First-principles data

Ac2TiO2N2 (Imm2)
functional: r2SCANh
computed band gap: 2.4 eV

LuCuMg3S5 (P3m1)
functional: HSEsol
computed band gap: 1.2 eV

Na2SeO4 (Fddd)
functional: DFT-HSE06
computed band gap: 5.7 eV

KIF<sub>5</sub>(HF<sub>2</sub>) (Amm2, orthorhombic)
functional: DFT-HSE06
computed band gap: 5.9 eV

AuS<sub>2</sub>At (C2/m, monoclinic)
functional: DFT-HSE06
computed band gap: 0.1 eV

TlLuF<sub>6</sub> (P-6m2, hexagonal)
functional: DFT-HSE06
computed band gap: 3.8 eV

elpasolite Cs<sub>2</sub>NaYBr<sub>6</sub>
functional: G0W0 with spin-orbit coupling
computed band gap: 7.0 eV

LiGaS2 (Pna21)
functional: r2SCANh
computed band gap: 4.3 eV
expt.: band gap = 3.93 eV (300 K, optical absorption)

As5Te7I (Cm)
functional: DFT-HSE06
computed band gap: 0.6 eV

Ag7V2F9 (P1)
functional: DFT-r2SCAN
computed band gap: 0.0 eV

MgBeI<sub>4</sub> (I4<sub>1</sub>/a, tetragonal)
functional: r2SCAN+rVV10
computed band gap: 4.0 eV

HgGaCl<sub>4</sub> (P-1, triclinic)
functional: DFT-HSE06
computed band gap: 3.8 eV